Simulation summary

When the (001) surface of CaO5Te2 in P2_1/c, no. 14 is calculated with DFT-r2SCAN (remark: perhaps lowered by a distortion), the surface energy per unit area is 0.44 J/m^2.

We ran RPBE on the (110) surface of Heusler MnRu2Si and found that its Ead of H using RPBE is -0.568 eV.

When Ga14AlVO24 in P1 is calculated with DFT-r2SCAN, the calculated bandgap energy is 0.99 eV.

When Zr3Sn4Sb2 in C2 is calculated with DFT-r2SCAN, the r²SCAN adsorption energy of F is -2.08 eV.

When SSe3Zn4 in I-42m, no. 121 is calculated with DFT-r2SCAN, the atomic volume is 21.9 Å3/atom.

We ran r2SCAN+rVV10 on Ga2LaMg5 in Immm, no. 71 and found that its calculated bandgap energy is 0.00 eV.

We ran DFT-r2SCAN on DyRhCu in Imma and found that its modulus of rigidity is 43 GPa and its Young's modulus is 117 GPa.

When Ca2Ge2Ni in C2/m, no. 12 is calculated with r2SCAN+rVV10, the magnetization M is 0.00 μ_B/atom.

We ran DFT-r2SCAN on CaNi5Sb3 in Cmcm, no. 63 and found that its elongation ratio of the Wulff shape is 1.12, its Wulff shape flatness is 1.02, its dominant facet family's share of the equilibrium crystal shape (ECS) area is 29 %, its Wulff-shape surface energy Σγ_hkl A_hkl/ΣA_hkl is 1.027 J/m^2, its formation energy E_f of 5 nm NPs is -0.194 eV per atom and its degree of sphericity of the equilibrium crystal habit is 0.95.

When BeCu2Se4Si in I-42m, no. 121 is calculated with DFT-r2SCAN, the formation energy E_f of the most favorable swap defect between two different elements is 0.05 eV.

We ran DFT-r2SCAN on Al(i) in hawleyite (CdS) (remark: with the framework broken) and found that its binding energy of a single interstitial Al atom is -3.05 eV.

We ran DFT-r2SCAN on Mo2Si3Ti3 in Amm2, no. 38 and found that its formation energy E_f of the most favorable swap defect between two different elements is -0.44 eV.

We ran HSE06+TS (on r2SCAN+rVV10's structures) on HgI2O2Pb2 in C2/m, no. 12 (scheme: MBD-FI, parts: layers) and found that its HSE06+TS exfoliation energy is 21.2 meV/Å^2.

We ran DFT-PBEsol on V5S4 in I4/m and found that its calculated bandgap energy is 0.00 eV.

When AsInO3 in Pnma, no. 62 is calculated with DFT-HSE06, the calculated bandgap energy is 3.30 eV.

When ScAlCO in R-3m is calculated with r2SCAN+rVV10, the atomic volume is 11.6 Å3/atom. Measurements on it find a volume of 11.55 Å³/atom (293 K, diffraction).

We ran DD-RSH-CAM with spin-orbit coupling on Mg2Se4Sn in Pnma, no. 62 and found that its calculated DD-RSH-CAM direct–fundamental gap difference Eg,dir − Eg is 0.00 eV.

When Mn2O7Y2 in Fd-3m, no. 227 is calculated with r2SCAN+U, the modulus of rigidity is 121 GPa and the Young's modulus is 303 GPa.

We ran DFT-r2SCAN on GeMn4Pt10Zn in P2/m, no. 10 and found that its ρ_calc is 16.14 g/cc, its ΔE vs. competing phases is 0 meV/atom, its cohesive energy per atom is 5.29 eV per atom and its DOS at EF is 0.37 per eV per atom.

When Er4O4S3 in Amm2 is calculated with DFT-HSE06, the HSE06 main Raman peak position in the region above 50 cm⁻¹ is 444 cm-1, the absolute Raman efficiency of the dominant line above 50 cm⁻¹ at the HSE06 level is 9865.8 10⁻⁹ per cm and steradian, the total Raman scattering efficiency above 50 cm⁻¹ (HSE06, LO modes excluded) is 11845.6 10⁻⁹ per cm and steradian, the HSE06 area fraction of the strongest peak in the Raman spectrum is 83 % and the frequency of the highest optical mode at Γ calculated with the HSE06 hybrid functional, neglecting LO–TO splitting is 579 cm-1.

When Fe48Sn15Zn in Fmm2, no. 42 is calculated with DFT-r2SCAN, the ρ_calc is 8.36 g/cc, the ΔE vs. competing phases is 64 meV/atom, the cohesive energy per atom is 4.22 eV per atom and the DOS at EF is 0.46 per eV per atom.

When Pb7Sn8Te16Zn in Cm, no. 8 is calculated with HSEsol, the ρ_calc is 7.24 g/cc and the ΔE vs. competing phases is 29 meV/atom.

We ran DFT-r2SCAN on BiS2Sc4 in Pnma, no. 62 and found that its bulk modulus K is 87 GPa.

When Ag(Cd) in beta-CdP2 in P4_32_12, no. 96 is calculated with r2SCAN, against HSE06's band edges, the ionisation energy of the defect's deepest level with respect to the closer band edge is 0.47 eV and the dopant acceptor ionisation energy from the valence-band edge is 0.47 eV.